cubic BAs (F-43m, cubic) was studied in PBE+D3(BJ), where its theoretical VBM–CBM gap equals 1.3 eV. Experiment gives it a band gap of 1.82 eV (cubic (zinc blende), single crystal, 300 K, UV-visible absorption).